UO (Fm3̄m, #225) / r2SCAN / energy of formation -2.56 eV/atom
Cd4P2I3 (Pbca) / PBE / energy of formation -0.36 eV/atom
sellaite (MgF₂) / HSE06+D3 (remark: of the electrons alone, at long wavelengths) / refractive index 1.39 / birefringence 0.0121; vs experimental value: refractive index 1.38 (at 500 nm), size of the birefringence 0.012 (single crystal, green light, optically positive)
hexagonal MnPtGa (P63/mmc) / vdW-DF2 / energy of formation -0.33 eV/atom
hcp CrH / B3LYP / energy of formation 0.11 eV/atom; vs experimental value: formation enthalpy -6 kJ/mol (298 to 423 K)
CoNb2O6 (Pbcn) / revPBE+D3 (remark: D3 may have made this false) / static permittivity 29.4; vs experimental value: static permittivity 18.4 (298 K, component 11, at 5-500 kHz)
trippkeite CuAs₂O₄ / BEEF-vdW / lattice constant a 9.166 Å / lattice constant c 5.688 Å; vs experimental value: a = 8.592, c = 5.573 Å (trippkeite)
Bi2Mo2O9 (P21/c) / revPBE+D3 (remark: D3 may have made this false) / calculated band gap 2.68 eV; vs experimental value: optical gap 2.7 eV (direct transition assumed, diffuse reflectance Tauc plot)
Ce6Si4S17 (P-1) / PBE+D3 / lattice constant a 8.861 Å / lattice constant b 9.904 Å / lattice constant c 14.173 Å / cell angle α 82.05 degrees / cell angle β 87.05 degrees / cell angle γ 89.63 degrees
TlCr5Se8 (C2/m) / LDA / spin moment of Cr 2.27 μB
BaSrTi2O6 (Fm-3m) / optB86b-vdW / calculated least direct gap 1.83 eV; vs experimental value: BaSrTi2O6 (alloy, Pm-3m): smallest direct gap 3.96 eV (film, optical transmittance)
cubic NaClO₃ / optB86b-vdW / elastic constant C33 58.1 GPa / elastic constant C44 13.0 GPa / elastic constant C66 13.0 GPa; vs experimental value: C44 11.7 GPa (at 298 K, by ultrasonic pulse superposition, on a single crystal)
zero-dimensional perovskite Cs₄PbBr₆ / AM05 / lattice constant a 13.945 Å / lattice constant c 17.405 Å; vs experimental value: a = 13.73, c = 17.32 Å (diffraction)
Na₂CdGe₂Se₆ (Cc, #9), lattice parameters and atomic positions from r2SCAN+rVV10 / DD-r2SCANH with spin-orbit coupling / calculated band gap 2.92 eV
cubic GeTe / BLYP / volume 29.8 Å³/atom; vs experimental value: volume 26.81 Å³/atom (diffraction)
rock-salt KBr (Fm-3m) / HSE06 / elastic constant C33 32.7 GPa / elastic constant C44 5.4 GPa / elastic constant C66 5.4 GPa; vs experimental value: C44 5.1 GPa (cubic, single crystal, 298 K)